Simulation summary

compound  symmetry  case  expt.  functional  remark  result
AgAlCl4 (silver tetrachloroaluminate)  C2/m  -  -  PBE+D3(BJ)  -  mean interlayer distance 5.629 Å
L12 Pt3Fe  Pm-3m  (111) surface, 6.7 Å film  -  DFT (PBEsol)  not the ground state  average nearest-neighbor distance 2.679 Å; extent of the slab's atomic coordinates along the surface normal 4.413 Å; min. internuclear distance 2.672 Å
BSb  F-43m  -  -  DFT (PBEsol)  -  calculated largest energy gap near the Fermi level 0.652 eV; calculated energy of the lowest unoccupied state relative to the highest occupied state 0.652 eV
Sc2Ge2S5  P-3m1  two-dimensional crystal, layer number N = 1  -  DFT-LDA  -  E_vac − E_CBM 5.30 eV
ordered BaSe0.75S1.25  P1  -  -  DFT (PBE)  -  calculated largest energy gap near the Fermi level 1.235 eV; calculated energy of the lowest unoccupied state relative to the highest occupied state 1.235 eV
rutile hafnium oxide  P4_2/mnm  neutral vacant hafnium site, O-rich limit, 24-atom supercell  -  MACE-MPA-0 (machine-learned potential)  -  E_f 5.55 eV
PdSe  P42/m  Sb substituting for Pd (site 2 of 3), 1 in 16  -  DFT (PBEsol)  -  lattice parameter a 6.753 Å; c-axis length 6.964 Å; ⟨d_NN⟩ (dopant site, 4-fold coordination) 2.713 Å; volume change per atom 1.961 %
Sb2SeTe2  R3m  sheet, 1 layer  -  PBE+D3(BJ)  -  enthalpy of formation -0.07 eV atom⁻¹
SrAu5  P6/mmm  Cs substituting for Sr, 16.7% Cs  -  r2SCAN meta-GGA  -  electronic density of states near the Fermi level (within about 0.4 eV) 0.320 states/eV per atom
BaSrZr2O6  I-42m  -  -  HSE06@PBE  -  calculated band gap 5.33 eV
InGaN2  P-4m2  neutral N-on-Ga antisite, 32-atom cell  In0.5Ga0.5N (alloy, wurtzite, P63mc): band gap = 1.75 eV (film, 295 K, optical absorption)  HSE06@PBE  -  calculated largest energy gap near the Fermi level 1.248 eV; calculated energy of the lowest unoccupied state relative to the highest occupied state 1.248 eV
zinc-blende hafnium carbide  F-43m  (110) surface plane, film thickness 3.5 Å  -  DFT (PBEsol)  -  E_vac − E_CBM 3.19 eV
TaNb3C3  R3m  vanadium substituting for tantalum, sublattice concentration 1/4  -  MACE-MPA-0 (machine-learned potential)  -  substitutional energy 0.24 eV
trigonal Se  P3221  P substituting for Se, 11.1% P  -  PBE+D3(BJ)  -  lattice parameter a 4.046 Å; c-axis length 5.025 Å; ⟨d_NN⟩ (dopant site, 2-fold coordination) 2.305 Å; volume change per atom -4.675 %
ordered AlAs0.5Sb0.5  R3m  (11-20) surface plane, film thickness 10.6 Å  -  PBE0@PBE  -  calculated band gap 1.73 eV
NiCoAl  F-43m  (110) surface plane, film thickness 7.8 Å  -  MACE-MPA-0 (machine-learned potential)  -  surface formation energy 1.45 J/m^2
PbSnZnSe3  P3m1  neutral vacant zinc site, 24-atom supercell, referenced to the pure elements  -  rev-vdW-DF2  -  E_f 0.90 eV
MgZn3Sn2O8  R-3m  -  -  rigid-ion Morse (force field)  -  cell volume per atom 11.3 Å3/atom
rhombohedral germanium selenide  -  -  GeSe (Pnma): formation enthalpy = -50.3 kJ/mol (298.15 K, fluorine combustion calorimetry)  DFT-LDA  doubtful: it includes the strain energy of another functional's geometry  enthalpy of formation -0.25 eV atom⁻¹
SnSi3O8  Cmmm  neutral Si vacancy (site 2 of 2), 24-atom cell  -  PBEsol+D3(BJ)  doubtful: the moment doesn't fit the electron count, so bands are partly filled on this k-mesh  net spin magnetization integrated over the cell 1.269 Bohr magnetons; largest local magnetic moment (spin contribution) 0.616 Bohr magnetons
CoPtSi2  P2_1  (001) surface plane, film thickness 14.4 Å  -  MACE-MPA-0 (machine-learned potential)  -  surface formation energy 1.23 J/m^2
RuFe2  Fmmm  -  -  DFT (PBE)  -  electronic density of states near the Fermi level (within about 0.2 eV) 1.049 states/eV per atom; ⟨v_F⟩ 3.318 10⁵ m/s; degree of spin polarisation around E_F 18.95 %; largest local magnetic moment (spin contribution) 2.649 Bohr magnetons
ScGa3In2N6  Pm  -  -  PET-OMat-S (machine-learned potential)  doubtful: the cell and its end members may not have kept one structure  E_mix (ref. Sc2InN3 and Ga2InN3, both P21/m) 79.24 meV atom⁻¹
C40 NbSi2  P6422  (0001) surface, 4.4 Å film  NbSi2 (P6222): work function = 4.18 eV (298 K)  DFT (PBEsol)  -  WF 4.40 eV